Computed values

r2SCAN meta-GGA predicts that rhombohedral CaSnN2 [R-3m, No. 166] has a volume of 13 A^3/atom.

r2SCAN+U predicts that Mn$_2$InTaO$_6$ [R3] has a volume of 12 A^3/atom.

DFT-LDA gives Mg2As2O7 [P21/c] a volume of 11 A^3/atom. Experimentally, Mg2As2O7 (C2/m) has a volume of 11.77 Å³/atom (diffraction).

r2SCAN+rVV10 gives Na3ScCl6 [R-3] a volume of 24 A^3/atom.

r2SCAN+rVV10 predicts that siliceous ferrierite (SiO2) [Immm] has a volume of 19 A^3/atom. As measured, SiO2 (P3221) has a volume of 12.58 Å³/atom (298 K, diffraction).

r2SCAN+U+rVV10 gives Co$_9$Ti$_3$Si$_{16}$B$_2$O$_{50}$ [P1] a volume of 16 A^3/atom.

r2SCAN+rVV10 gives RuP4O11 [P21/c] a volume of 13 A^3/atom.

r2SCAN meta-GGA predicts that ErPt$_4$In [F$\bar{4}$3m] has a volume of 18 A^3/atom.

r2SCAN meta-GGA gives Ta2CSb2 [P-3m1] a volume of 20 A^3/atom.

r2SCAN+rVV10 gives Ca$_3$Pb$_2$As$_2$Se$_2$ [P$\bar{3}$m1] a volume of 27 A^3/atom.

r2SCAN meta-GGA gives Y$_2$NiSi$_3$ [Fmmm] a volume of 18 A^3/atom.

r2SCAN+rVV10 predicts that NaGe$_{30}$MoTe$_{32}$ [R3m] has a volume of 27 A^3/atom.

r2SCAN meta-GGA gives Ti$_6$Co$_8$Be$_{15}$ [Fm$\bar{3}$m] a volume of 10 A^3/atom.

HSEsol predicts that zirconium(IV) sulfide [Pnnm] has a volume of 22 A^3/atom.

r2SCAN meta-GGA predicts that Mo$_2$Tc$_2$C$_3$ [P$\bar{6}$m2] has a volume of 11 A^3/atom.

r2SCAN meta-GGA gives Zr$_3$Au$_4$Sn$_4$ [I$\bar{4}$2m] a volume of 24 A^3/atom.